{"formula": "Co4Al3Ge", "sg": "P4/mmm, no. 123", "xc": "DFT-HSE06", "remark": "doubtful", "volume [Å³/atom]": 12}
{"formula": "Ba2Mg2SeS3", "sg": "Pmm2, no. 25", "case": "-1% uniaxial strain along [001]", "xc": "DFT-PBEsol", "volume [Å³/atom]": 25}
{"formula": "TiPt2S3Se3", "sg": "Cm, no. 8", "case": "-2.25% biaxial strain in the (001) plane", "xc": "r²SCAN+D3(BJ)", "volume [Å³/atom]": 20}
{"formula": "SnPbGe3Si3", "sg": "Pm", "case": "-1% biaxial strain in the (001) plane", "xc": "DFT-HSE06", "volume [Å³/atom]": 25}
{"formula": "chalcopyrite MgSiAs2", "case": "at 0.5 GPa", "xc": "PET-MAD-S 1.6 (machine-learned potential)", "volume [Å³/atom]": 23}
{"formula": "rock-salt KF", "case": "-0.8% biaxial strain in the (111) plane", "xc": "DFT-PBEsol", "volume [Å³/atom]": 19, "lab value": "unstrained KF (Fm-3m): volume = 19.11 Å³/atom (diffraction)"}
{"formula": "CdMoN2", "sg": "P63/mmc, no. 194", "xc": "optPBE-vdW", "volume [Å³/atom]": 12}
{"formula": "Ru4NiRh3P4", "sg": "P-43m, no. 215", "xc": "r²SCAN+rVV10", "volume [Å³/atom]": 14}
{"formula": "La2N", "sg": "P-3m1, no. 164", "xc": "optB88-vdW", "volume [Å³/atom]": 27}
{"formula": "WMoSi2", "sg": "P4mm, no. 99", "xc": "DFT-HSE06", "volume [Å³/atom]": 14}
{"formula": "TiNbO4", "sg": "I-4m2, no. 119", "case": "-1% uniaxial strain along [001]", "xc": "DFT-r2SCAN", "volume [Å³/atom]": 12}
{"formula": "Cu2CdSiSeSTe2", "sg": "P1, no. 1", "xc": "DFT-r2SCAN", "volume [Å³/atom]": 24}
{"formula": "SrCuZnGa2", "sg": "I-4m2", "xc": "PET-OMAD-S (machine-learned potential)", "volume [Å³/atom]": 19}
{"formula": "Cs3KGaI5", "sg": "P1", "xc": "DFT-PBEsol", "volume [Å³/atom]": 49}
{"formula": "Li7TaO6", "sg": "R3, no. 146", "xc": "r²SCAN+SOC", "volume [Å³/atom]": 9}
{"formula": "Ge2As2Te5", "sg": "P-3m1, no. 164", "case": "-0.75% uniaxial strain along [11-20]", "xc": "r²SCAN+rVV10", "volume [Å³/atom]": 27}
{"formula": "alpha-cristobalite GeO2", "sg": "P41212", "xc": "r²SCAN-L", "volume [Å³/atom]": 14, "lab value": "GeO2 (P42/mnm): volume = 9.26 Å³/atom (diffraction)"}
{"formula": "Si4GeC3", "sg": "P-43m, no. 215", "xc": "AM05", "volume [Å³/atom]": 13}
{"formula": "LaPt3Al2", "sg": "P6/mmm, no. 191", "xc": "rMS-RPBEl", "volume [Å³/atom]": 18}
{"formula": "SiO2", "sg": "C2221, no. 20", "case": "+3% uniaxial strain along [001]", "xc": "optB88-vdW", "volume [Å³/atom]": 15, "lab value": "unstrained SiO2 (C2221): volume = 15.08 Å³/atom (diffraction)"}
{"formula": "CGe2Si5", "sg": "R3m, no. 160", "xc": "GFN1-xTB (tight binding)", "volume [Å³/atom]": 20}
{"formula": "SrZnAl2O5", "sg": "C2, no. 5", "xc": "r²SCAN+D4", "volume [Å³/atom]": 12}
{"formula": "Cd3Sc3Bi3SeS2", "sg": "Cm", "xc": "DFT-PBEsol", "volume [Å³/atom]": 31}
{"formula": "Cs2Pb2I2Cl3Br", "sg": "Amm2, no. 38", "xc": "DFT-r2SCAN", "volume [Å³/atom]": 40}